DFT results

MACE-MPA-0 (machine-learned potential) predicts that Ba5OSe4 (space group Immm, orthorhombic) (remark: without LO-TO splitting) has an ω_max(Γ) of 236 cm^-1.
PET-OMat-S (machine-learned potential) predicts that Ta2Cu (space group I4/mmm, tetragonal) (in the Ta2Pt lattice) has a lowest ω_opt(Γ) (< 0 if imaginary) of 81.46 cm^-1.
TM predicts that NbRuPdCu (space group Pmmm, orthorhombic) has a density of electronic states g(E) within roughly 0.2 eV on either side of the Fermi level of 0.276 states/eV per atom and a mean carrier speed at the Fermi energy of 4.411 10⁵ m/s.
DFT-r2SCAN predicts that Mo6SiAs (space group Pm-3, cubic) has a resistivity ρ at 300 K of 15 μΩ·cm.
DFT-HSE06 gives Na2AsPS4 (space group P1) (+2% uniaxial strain along [001], other dimensions held) a calculated energy band gap of 2.4 eV.
BEEF-vdW gives Zr2SiAsTe2 (space group P-4m2, tetragonal) ((001) biaxial strain, ε = +2.25%) an average volume per atom of 25 Å³/atom.
DFT-HSE06 gives Ag3AlGa2O6 (space group C2/m, monoclinic) (in the Na3AlGa2O6 lattice) a calculated Eg^dir of 2.416 eV.
optB88-vdW gives Au4Si (space group I-42m, tetragonal) (under uniaxial strain of -1.5% in the [110] direction) a calculated energy band gap of 0.0 eV.
DFT-HSE06 predicts that LaScSb (space group P4/nmm, tetragonal) has a calculated energy band gap of 0.0 eV.
DFT-PBEsol gives ordered Hf0.75Ti0.25N (space group I4/mmm, tetragonal) a density of electronic states g(E) within roughly 0.2 eV on either side of the Fermi level of 0.347 states/eV per atom.
EAM (force field) gives Ag2AuCu (space group P4/mmm, tetragonal) a lowest ω_opt(Γ) (< 0 if imaginary) of 77.97 cm^-1.
SevenNet-l3i5 (machine-learned potential) gives Ag2ZnSiTe4 (space group I-42m) an E_f of -0.2 eV per atom.
DFT-HSE06 predicts that LiRh2Al (space group Fm-3m, cubic) (in the MnRh2Al lattice) has a calculated energy band gap of 0.0 eV.
DD-r²SCANH gives copper aluminum telluride (space group Pm, monoclinic) (external pressure of 0.5 GPa) a calculated energy band gap of 1.3 eV. Measurements on CuAlTe2 (I-42d) at ambient pressure find a band gap of 2.18 eV (single crystal, 80 K, absorption edge from transmission and reflection).
DFT-PBEsol gives L12 Pd3Sn (space group Pm-3m, cubic) (remark: without LO-TO splitting) an ω_max(Γ) of 207 cm^-1.
r²SCAN-L gives CdHg3Sb4As4 (space group R3m, rhombohedral) (remark: doubtful: it includes the strain energy of another functional's geometry) an energy relative to the composition-weighted average of HgSbAs and CdSbAs in their R3m forms of 20.32 meV/atom.